In experiments on unstrained O2Si (P42/mnm), the optical gap is 8.75 eV (single crystal, 290 K, optical absorption threshold). Within HSE06@PBE, O2Si in P6222 ([1-100] axis strained uniaxially by -3%) is found to have a calculated min. direct gap of 7.567 eV.
Within r²SCAN, Sn2ZrSiO6 in Amm2 is found to have a V/N of 13 Å³/atom.
gallium aluminum phosphide (GaAl2P3) in C2221 was studied in GFN1-xTB (tight binding), where its V/N equals 22 Å³/atom.
As measured, GaTe0.5Se0.5 (alloy, monoclinic, C2/m) has a band gap of 1.8 eV (nanostructure, photoluminescence). Ga2TeSe in P-3m1 was studied in r2SCAN+D4, where its calculated band gap equals 1.0 eV.